Computed values

According to r2SCAN+rVV10, orthorhombic nickel monosilicide (#62) has a V/N of 11.8 Å³/atom. In experiments on NiSi (Pnma), the volume is 12.09 Å³/atom (diffraction).
At the hybrid DFT (HSE06) level, cubic PtGeTe (#198) shows a calculated E_gap of 0.50 eV.
According to RPBE, a (10-10) slab of hexagonal PdBi intermetallic (#194) (slab: large) has a ΔE_O (RPBE) of 1.60 eV.
At the r2SCAN+rVV10 level, a neutral Te vacancy in Ge4Te3Se (R3m) (Te-rich) shows an E_f of 1.81 eV.